Computed values

With DFT-PBEsol, we obtain for PbZnS2 (space group P3m1) a cell volume per atom of 20 Å3/atom.
With DFT-PBEsol, we obtain for simple cubic Ge (space group Pm-3m) a cell volume per atom of 19 Å3/atom. As measured, Ge (Fd-3m) has a volume of 22.63 Å³/atom (298 K, diffraction).
With DFT-r2SCAN, we obtain for LiH (lithium hydride) (space group Fm-3m) (+1.5% [110] uniaxial strain) a cell volume per atom of 8 Å3/atom. When unstrained LiH (Fm-3m) is measured, the volume is 8.45 Å³/atom (diffraction).
Calculations on ordered HgS0.2Te0.8 (space group R3m) with PET-MAD-S 1.6 (machine-learned potential) yield a cell volume per atom of 34 Å3/atom.
Calculations on SrNdZnTaO6 (space group F-43m) with MACE-MPA-0 (machine-learned potential) (remark: not the ground state) yield a cell volume per atom of 13 Å3/atom.
With DFT-PBEsol, we obtain for AgCrZrTe4 (space group P2/m) a cell volume per atom of 27 Å3/atom.
With PET-OMat-S (machine-learned potential), we obtain for CaZrPd4P4 (calcium zirconium palladium phosphide) (space group C2/m) (+1% (100) biaxial strain) a cell volume per atom of 16 Å3/atom.
Calculations on La2PdCuSb4 (lanthanum palladium copper antimonide) (space group P-4m2) (+3% (001) biaxial strain) with PET-MAD-S 1.6 (machine-learned potential) yield a cell volume per atom of 26 Å3/atom.
Calculations on ordered Ba0.5Ca0.5TiO3 (space group P4/mmm) with BLYP yield a cell volume per atom of 13 Å3/atom.
Calculations on B2NP (space group Cm) with DFT-PBEsol yield a cell volume per atom of 9 Å3/atom.
Calculations on Lu3ZrP4 (lutetium zirconium phosphide) (space group Pm-3m) with DFT-PBEsol yield a cell volume per atom of 19 Å3/atom.
Calculations on Sr2TiNbO6 (strontium titanium niobium oxide) (space group I4/m) (+3% (001) biaxial strain) with AM05 yield a cell volume per atom of 13 Å3/atom.